First-principles data

monoclinic CoPt2Cu [C2/m] / EAM (force field) / V/N 12.9 Å³/atom
Y6WO12 [R-3], -1.5% biaxial strain in the (11-20) plane / r2SCAN / V/N 13.3 Å³/atom [experimental value: unstrained Y6WO12 (R-3): volume = 13.48 Å³/atom (diffraction)]
ScLaAl2Si2 [P-3m1] / r2SCAN / V/N 20.4 Å³/atom
cubic Y3InN [Pm-3m] / PBEsol / V/N 21.6 Å³/atom
tetragonal Nb3Mn2Ag [P4/mmm] / HISS / V/N 15.4 Å³/atom
Ag2SnPbBr6 [Cm], +2% biaxial strain in the (001) plane / r²SCAN+rVV10 / V/N 35.2 Å³/atom
hexagonal PtTiGa [P63/mmc] / MACE-MPA-0 (machine-learned potential) / V/N 15.7 Å³/atom
TaPd [P4/nmm], +0.8% uniaxial strain along [100] / HSE06 / V/N 16.4 Å³/atom
monoclinic La3Y3Bi3Te2Se [Cm], at 1 GPa / HISS / V/N 31.1 Å³/atom
orthorhombic RbKNaTiOF5 [Imm2] / SevenNet-l3i5+D3(BJ) (machine-learned potential) / V/N 15.1 Å³/atom
CrMoSi4C6 [P3m1] / PET-OMat-S (machine-learned potential) / V/N 11.0 Å³/atom
MgCd4Se2Te3 [R3m], at 4 GPa / LDA / V/N 28.8 Å³/atom